{"formula": "trigonal C2FSc3(11-20) slab", "sg": "P-3m1", "case": "9.9 Å film", "xc": "rSCAN", "theoretical VBM–CBM gap [eV]": 0.7}
{"formula": "wurtzite CdSe", "sg": "P63mc", "xc": "LDA", "theoretical VBM–CBM gap [eV]": 0.4, "experimental value": "band gap 1.75 eV (298 K)"}
{"formula": "delafossite PdCoO2", "sg": "R-3m", "case": "(11-20) surface, 8.4 Å film", "xc": "PBEsol", "theoretical VBM–CBM gap [eV]": 0.0, "experimental value": "bulk PdCoO2 (R-3m): band gap 0 eV (a metal, no gap)"}
{"formula": "hexagonal BaMoS3(10-10) slab", "sg": "P63/mmc", "case": "11.5 Å film", "xc": "PBEsol", "theoretical VBM–CBM gap [eV]": 0.0}